DFT results

At the HSE06 level, Cu15TiMo8O32 (space group #1) shows a computed least direct gap of 1.55 eV.

According to HSE06, anti-Ruddlesden–Popper Ca4As2O (space group I4/mmm) has a computed least direct gap of 2.20 eV and a computed band gap with spin-orbit coupling of 1.84 eV.

At the HSE06 level, Cd2ZnTe3 (space group #9) shows a computed least direct gap of 1.70 eV and a computed band gap with spin-orbit coupling of 1.40 eV.

According to HSE06, Ca3Al2P4 (space group C2/c) has a computed least direct gap of 1.89 eV.

According to HSE06, Li2MgSnSe4 (space group #82) has a computed least direct gap of 2.81 eV. Measurements on Li2MgSnSe4 (orthorhombic diamond-like, Pmn21) find a band gap of 2.62 eV (powder, 300 K, UV-vis-NIR diffuse reflectance).

At the HSE06 level, AgCuIn2Te2Se2 (space group C2) shows a computed least direct gap of 0.78 eV and a computed band gap with spin-orbit coupling of 0.61 eV.

At the HSE06 level, Bi16SiO19(SO3)7 (space group #1) shows a computed least direct gap of 3.71 eV, a computed band gap with spin-orbit coupling of 3.01 eV, a density of 7.51 g/cm³ and an energy above competing phases of 83 meV/atom.

According to HSE06, InTaO3 (space group #12) has a computed least direct gap of 2.56 eV, a computed band gap with spin-orbit coupling of 2.49 eV, a density of 6.52 g/cm³ and an energy above competing phases of 73 meV/atom.

At the HSE06 level, SrSm2Se4 (space group #122) (remark: 4f levels left out) shows a computed least direct gap of 2.54 eV and a computed band gap with spin-orbit coupling of 2.36 eV.

At the HSE06 level, Zn2Te3O8 (space group C2/c) shows a computed least direct gap of 4.75 eV and a computed band gap with spin-orbit coupling of 4.72 eV. Experiment gives it a band gap of 3.75 eV (single crystal, optical absorption).

At the HSE06 level, Mg2HgSe3 (space group #9) shows a computed least direct gap of 2.15 eV, a computed band gap with spin-orbit coupling of 2.04 eV, a density of 4.92 g/cm³ and an energy above competing phases of 10 meV/atom.

According to r2SCAN+D4, PtCr2O8 (space group C2/m) has a computed least direct gap of 1.38 eV.